Crystal; Space group; System; Method; Remark; Result; measured
Hf3VCN3; Amm2; +1.5% shear strain between [010] and [001]; DFT-PBE; -; net magnetization 0.12 μB per atom; -
SrCu3Cr4O12; Im-3; -; PBE+U; -; net magnetization 0.25 μB per atom; -
HfSSe; -; sheet, +1.6% biaxial strain in its plane; DFT-PBEsol; doubtful; electron affinity 4.99 eV; -
Au3Ag2Cu2Al2; P3m1; at 3 GPa; DFT (LDA); -; electronic DOS in a window of about ±0.2 eV centered on the Fermi energy 0.271 states/eV per atom; -
ZrPtSi; Pnma; +3% biaxial strain in the (001) plane; MACE-MPA-0 (machine-learned potential); -; atomic volume 17.2 Å³/atom; unstrained ZrPtSi (Pnma): volume = 16.17 Å³/atom (295 K, diffraction)
Si5GeP8; Pm; -; DFT-PBEsol; -; E_f 0.02 eV/atom; -
YPt2InP; P4/nmm; -; LAK; -; electronic DOS in a window of about ±0.2 eV centered on the Fermi energy 0.593 states/eV per atom; -
CoAl; C2/m; -; DFT-PBE; -; "shortest Co–neighbor distance in the first coordination shell 2.410 angstrom; maximum distance from Co to its first-shell neighbors 3.033 angstrom"; -